Simulation summary

## Hf2AgCd [P4mm, #99], +1.5% biaxial strain in the (001) plane
PET-OMAD-S (machine-learned potential) results
remark: without LO-TO splitting
maximum zone-center phonon frequency (no LO-TO splitting): 156 1/cm

## 1T-PtSe2 [P-3m1]
r²SCAN+rVV10 results
remark: doubtful: it relaxed to a cell whose proportions differ from the given one's by over 8%; without LO-TO splitting
maximum zone-center phonon frequency (no LO-TO splitting): 227 1/cm

## platinum dioxide, two-dimensional structure, -0.8% biaxial strain in its plane
MACE-MPA-0+D3(BJ) (machine-learned potential) results
remark: without LO-TO splitting
maximum zone-center phonon frequency (no LO-TO splitting): 550 1/cm

## ordered Sn0.25Si0.25Ge0.5 [P3m1, #156]
DFT-r2SCAN results
remark: without LO-TO splitting
maximum zone-center phonon frequency (no LO-TO splitting): 361 1/cm

## cubic RbCdF3 [Pm-3m]
PET-MAD-S 1.6 (machine-learned potential) results
remark: without LO-TO splitting
maximum zone-center phonon frequency (no LO-TO splitting): 429 1/cm

## antifluorite Li2Te [Fm-3m]
DFT-r2SCAN results
remark: without LO-TO splitting
maximum zone-center phonon frequency (no LO-TO splitting): 302 1/cm

## SrHfO3 [Pm-3m], on the lattice of SrTiO3
DFT-PBE results
remark: without LO-TO splitting
maximum zone-center phonon frequency (no LO-TO splitting): 780 1/cm

## MgCoO2 [P3m1]
rigid-ion Morse (force field) results
remark: without LO-TO splitting
maximum zone-center phonon frequency (no LO-TO splitting): 609 1/cm

## B2 CoGa [Pm-3m], -3.6% uniaxial strain along [110], other dimensions held
PET-OMAD-S (machine-learned potential) results
remark: without LO-TO splitting
maximum zone-center phonon frequency (no LO-TO splitting): 281 1/cm

## lithium bismuthate [R-3c, #167], on the lattice of LiNbO3
DFT-PBEsol results
remark: without LO-TO splitting
maximum zone-center phonon frequency (no LO-TO splitting): 736 1/cm

## 2H-lead(II) iodide, +3% biaxial strain in the (0001) plane, other dimensions held
rev-vdW-DF2 results
remark: without LO-TO splitting
maximum zone-center phonon frequency (no LO-TO splitting): 102 1/cm
expt.: PbI2 (layered hexagonal, P-3m1): highest zone-centre phonon = 94.1 cm⁻¹ (film, 300 K, Raman)

## indium monotelluride [Fm-3m, #225], at 6 GPa
PET-OMat-S (machine-learned potential) results
remark: without LO-TO splitting
maximum zone-center phonon frequency (no LO-TO splitting): 103 1/cm

## NbFeSb [F-43m]
rVV10 results
remark: without LO-TO splitting
maximum zone-center phonon frequency (no LO-TO splitting): 253 1/cm

## CaZnO2 [P3m1]
DFT (LDA) results
remark: without LO-TO splitting
maximum zone-center phonon frequency (no LO-TO splitting): 542 1/cm

## SnGe3Si2N8 [Pm, #6]
MACE-MPA-0+D3(BJ) (machine-learned potential) results
remark: without LO-TO splitting
maximum zone-center phonon frequency (no LO-TO splitting): 940 1/cm

## tetragonal hafnia
DFT-r2SCAN results
remark: without LO-TO splitting
maximum zone-center phonon frequency (no LO-TO splitting): 676 1/cm
expt.: HfO2 (P21/c): highest zone-centre phonon = 773 cm⁻¹ (Raman scattering)